Calculated properties

ferric borate (FeBO3) (P63/mmc) | r2SCAN+U shifted to the HSE06 gap | refractive index perpendicular to the c axis at 589 nm: 2.00 | refractive index n_c at 589 nm: 1.96; vs expt.: FeBO3 (R-3c): refractive index 2.101 (single crystal, at 1150 nm, in the basal plane, spectroscopic ellipsometry), refractive index 2.022 (single crystal, at 1150 nm, along c, spectroscopic ellipsometry)
CsLaSeS (R3m) | r2SCAN+rVV10 shifted to the HSE06 gap | refractive index perpendicular to the c axis at 589 nm: 2.34 | refractive index n_c at 589 nm: 2.23
Na2CrVSe4 (P2/m) | r2SCAN shifted to the HSE06 gap | real part of the refractive index for E ∥ b at 589 nm: 2.53 | RI at 589 nm (close to the ab-plane normal): 2.75 | index of refraction at 6° to the a-axis for a wavelength of 589 nm: 2.88
Rb3AuCl2 (I4/mmm) | r2SCAN+rVV10 shifted to the HSE06 gap | refractive index perpendicular to the c axis at 589 nm: 1.87 | refractive index n_c at 589 nm: 1.81
diphosphorus trisulfide (P2S3) (P21/c) | r2SCAN+rVV10 shifted to the HSE06 gap | real part of the refractive index for E ∥ b at 589 nm: 2.44 | refractive index n_a at 589 nm: 2.66 | n(589 nm, E ⊥ ab): 2.87
lithium tetramolybdate (Li2Mo4O13) (P-1) | r2SCAN shifted to the HSE06 gap | index of refraction at 5° to the a-axis for a wavelength of 589 nm: 2.14 | n (λ = 589 nm, E at 13° to c): 2.17 | refractive index for 589 nm light polarised at an angle of 35° to the b-axis: 2.22
ScInSe3 (Cmc21) | r2SCAN+rVV10 shifted to the HSE06 gap | refractive index n_a at 589 nm: 3.68 | real part of the refractive index for E ∥ b at 589 nm: 3.09 | refractive index n_c at 589 nm: 3.56
Y2CBr2 (R-3m) | r2SCAN+rVV10 shifted to the HSE06 gap | refractive index perpendicular to the c axis at 589 nm: 2.57 | refractive index n_c at 589 nm: 2.65